DFT results

Formula & Symmetry & Case & observed & Method & Remark & ω_max(Γ) [cm⁻¹] \\
\hline
trigonal Au2BaCaP2 & P-3m1 & - & - & PET-OMAD-S (machine-learned potential) & without LO-TO splitting & 236 \\
tetragonal AlGa2P2Sb & I-4m2 & - & - & PET-OMat-S (machine-learned potential) & without LO-TO splitting & 400 \\
rhombohedral BaPt3 & R-3m & -4.5% uniaxial strain along [11-20] & - & HSE12 & without LO-TO splitting & 201 \\
BiSbAlS4Br & Cm & -0.8% biaxial strain in the (001) plane & - & MACE-MPA-0+D3(BJ) (machine-learned potential) & without LO-TO splitting & 355 \\
chalcopyrite-type zinc germanium phosphide & - & +1% biaxial strain in the (110) plane, other dimensions held & unstrained ZnGeP2 (I-42d): highest zone-centre phonon = 399 cm⁻¹ (optical phonon spectroscopy) & SevenNet-0 (machine-learned potential) & without LO-TO splitting & 301 \\
rhombohedral CaMnSe2 & R-3m & - & - & DFT-r2SCAN & not the ground state; without LO-TO splitting & 230 \\
tetragonal Ag2Se2Sr & I4/mmm & - & - & DFT-r2SCAN & without LO-TO splitting & 170 \\
tetragonal Al2Co3Ge & P4/mmm & - & - & HSEsol & without LO-TO splitting & 386 \\
monoclinic AgInO8Se2 & C2/m & - & - & PET-MAD-S 1.6 (machine-learned potential) & without LO-TO splitting & 943 \\
tetragonal Cl2FRb & P4/mmm & +1% uniaxial strain along [100], other dimensions held & - & vdW-DF-C09 & without LO-TO splitting & 432 \\
tetragonal AuO4Sr2 & I4/mmm & on the lattice of Sr2CuO4 & - & DFT-r2SCAN & without LO-TO splitting & 926 \\
cubic Co4FeTi3 & Im-3m & on the lattice of Co4Mn3Fe & - & SevenNet-l3i5 (machine-learned potential) & without LO-TO splitting & 307 \\
tetragonal MnV2 & I4/mmm & -1.5% biaxial strain in the (110) plane & - & HISS & without LO-TO splitting & 431 \\
tetragonal Ag4Br5Na & I4/mmm & -0.8% biaxial strain in the (001) plane & - & DFT-r2SCAN & without LO-TO splitting & 177 \\
Ni4AgIn & Cmmm & - & - & MACE-MPA-0 (machine-learned potential) & without LO-TO splitting & 222 \\
tetragonal AsCuIn2Se2 & I-4m2 & +3% biaxial strain in the (001) plane & - & WC & without LO-TO splitting & 220 \\